DFT results

Bi2CdS4 [I-42d] / HSE03 / calculated smallest direct gap 1.740 eV
Li2Na2Se3Te [P3m1], pressure: 1.5 GPa / PBE / change in volume -5.338 %
CCo4Fe4N [P4/mmm] / PBEsol / density of states at the Fermi level 1.115 states/eV per atom / spin polarisation near the Fermi level -27.30 %
N3Sc2Y [P-3m1] / PET-MAD-S 1.6+D3(BJ) (machine-learned potential) / shear modulus (Hill average) 149.6 GPa / Young's modulus (Hill average) 349.7 GPa / elastic constant C11 366.0 GPa / elastic constant C12 79.78 GPa / elastic constant C13 75.97 GPa / elastic constant C33 390.9 GPa
HfMoN2 [Pnnm] / r²SCAN / calculated band gap 0.00 eV
nickel selenide [P6_3mc] / PET-OMAD-S (machine-learned potential) / volume 17.9 Å³/atom [experiment: NiSe (P63/mmc): volume 15.55 Å³/atom (diffraction)]
Nb2NiO8Sn [C2/m], +1% (001) biaxial strain / PBE+U / largest spin moment on one atom 1.814 μB
Ag4LiSb2 [R-3m] / PET-MAD-S 1.6 (machine-learned potential) (remark: without LO-TO splitting) / highest zone-center phonon 248 cm-1
Ga2InO6Sc [R3], +1.5% (0001) biaxial strain / HSEsol / calculated band gap 3.89 eV
CuNi [P-3m1] / PBEsol / Drude plasma energy (along c) 4.776 eV / resistivity times mean free path, ρλ (mean over directions) 6.494 10⁻¹⁶ Ω m² / resistivity times mean free path, ρλ (in the basal plane) 5.559 10⁻¹⁶ Ω m² / resistivity times mean free path, ρλ (along c) 9.789 10⁻¹⁶ Ω m²
ClNPt2 [P4_2] / SevenNet-l3i5 (machine-learned potential) / lowest optical phonon at the zone centre (negative if imaginary) 22.57 cm⁻¹
C2TiZr [R-3m] / MACE-MPA-0 (machine-learned potential) / volume 11.8 Å³/atom
Al2LiNaO4 [C2/m], [001]–[010] shear strain: +3.6% / SevenNet-l3i5+D3(BJ) (machine-learned potential) (remark: without LO-TO splitting) / highest zone-center phonon 690 cm-1
MoO6W [P2_1], -3% (001) biaxial strain / LDA / calculated band gap 1.14 eV
C2Na2Pt [P-3m1] / PET-MAD-S 1.6 (machine-learned potential) / volume 18.0 Å³/atom
B2 TiAl [Pm-3m] / PET-OMat-S (machine-learned potential) / energy relative to the CuPt type structure -55.94 meV/atom
CaO2SeZr [Amm2], cell parameters taken from CaTiO2Se / PBE / mean distance to the nearest neighbour 2.290 Å / mean distance from the Zr site to its 2 nearest neighbours 2.008 Å
CrB-type molybdenum monoboride, pressure: 5 GPa / r²SCAN / longest distance from B to its first shell of neighbours 1.838 Å / change in volume -1.495 %
Co2GeSi [P2_1], under uniaxial strain of -1.5% in the [001] direction / revPBE / density of states within about 0.4 eV of the Fermi level 0.433 states/eV per atom
hafnium titanate [I-4m2], pressure: 20 GPa / LDA / lattice constant a 3.800 Å / lattice constant c 9.340 Å / density 7.149 g/cm³ / mean distance to the nearest neighbour 1.913 Å / shortest distance from O to its first shell of neighbours 1.897 Å / longest distance from O to its first shell of neighbours 2.077 Å [experiment: HfTiO4 (Pbcn) at ambient pressure: density 7.21 g/cm³]
copper gallium oxide [I4mm], pressure: 4 GPa / PBE+D3(BJ) (remark: doubtful: the average over energy may be far from the value at the Fermi level itself, and can even change the other way) / density of states within about 0.2 eV of the Fermi level 0.417 states/eV per atom
sodium lanthanum sulfide [R-3m], pressure: 4.5 GPa / GW (G₀W₀@PBE) / calculated smallest direct gap 3.764 eV
K3RbSeTe4 [Imm2], -1.5% (001) biaxial strain / PET-OMat-S (machine-learned potential) / energy relative to the unstrained cell 1.614 meV/atom / mean in-plane stress, positive in tension -0.414 GPa
Bi4GeSnTe8, 2D sheet, biaxial in-plane strain ε = +2.4% / HSE06@PBE / ionization potential 5.32 eV
AsGa4In2P5 [Cm], under uniaxial strain of -3.6% in the [100] direction / PBEsol / hole mass (harmonic mean over directions) 0.218 m_e / energy relative to the unstrained cell 10.54 meV/atom / uniaxial stress, positive in tension -4.082 GPa
HfLi8O6 [R-3], -2.4% (11-20) biaxial strain / PET-OMAD-S+D3(BJ) (machine-learned potential) / volume 8.1 Å³/atom
CdPbSSe [R3m], -0.8% (0001) biaxial strain / PBE / energy relative to the unstrained cell 0.936 meV/atom / mean in-plane stress, positive in tension -0.714 GPa
cubic SrTiO3 [Pm-3m], +2.25% shear strain between [110] and [001] / vdW-DF-C09 / lowest optical phonon at the zone centre (negative if imaginary) -55.29 cm⁻¹
ZrSi2O6 [C2] / CHGNet 0.3.0 (machine-learned potential) / volume 17.1 Å³/atom
MoSe4W [P-6m2], +2.25% (0001) biaxial strain, out-of-plane dimension fixed / B3PW91 / calculated smallest direct gap 2.068 eV [experiment: unstrained MoSe4W (alloy, P63/mmc): smallest direct gap 1.56 eV (optical absorption at room temperature)]
Cd3Mg3P4 [P-42m] / LDA (remark: doubtful: the gap is so narrow that the bands may be inverted) / electron effective mass 0.06 m_e
Fe2Ge2O7Sr [Cmcm] / PBE+U / formation energy -2.19 eV/atom